Simulation summary

Experimentally, unstrained Fe3Ga (Fm-3m) has an ordered moment of 1.7 μB (for Fe). DFT-LDA predicts that Fe3Ga in Immm (+1% uniaxial strain along [010]) has a density of states within about 0.2 eV of the Fermi level of 1.183 states/eV per atom, a mean Fermi velocity of 1.859 10⁵ m/s, a spin polarisation near the Fermi level of -4.83 %, a largest spin moment on one atom of 1.792 μB, an energy relative to the unstrained cell of 0.285 meV/atom and a uniaxial stress, positive in tension of 1.233 GPa.
SevenNet-l3i5 (machine-learned potential) predicts that Al4GaInN4P2 in Cm, no. 8 has an energy of formation of -0.50 eV/atom.
r2SCAN meta-GGA predicts that AuLaSrSTe2 in Cmcm, no. 63 ((001) in-plane biaxial strain of -0.8%) (remark: without LO-TO splitting) has a top optical phonon of 230 cm-1.
EAM (force field) gives CoNi2Cu in R-3m a bulk modulus of 161 GPa.
DFT (PBEsol) gives Cs2LiGaCl6 in Fm-3m (at 1 GPa) a lowest optical phonon at the zone centre (negative if imaginary) of 60.00 cm⁻¹, a mean electronic relative permittivity of 3.394, a long-wavelength refractive index (mean over directions) of 1.842 and a birefringence (extraordinary less ordinary index) of 0.000.
WC predicts that RhCdIn in Imma has a density of states within about 0.4 eV of the Fermi level of 0.360 states/eV per atom.
PBEsol0 predicts that ZnCd3Te3Se in R3m has a computed band gap of 2.00 eV.
PET-OMat-S (machine-learned potential) gives K2HgSiS4 in I-42m (remark: doubtful: the cell is unstable against strain in DFT) an elastic constant C11 of 31.53 GPa, an elastic constant C12 of 27.80 GPa, an elastic constant C13 of 20.88 GPa, an elastic constant C33 of 64.69 GPa and an elastic constant C44 of -238.8 GPa.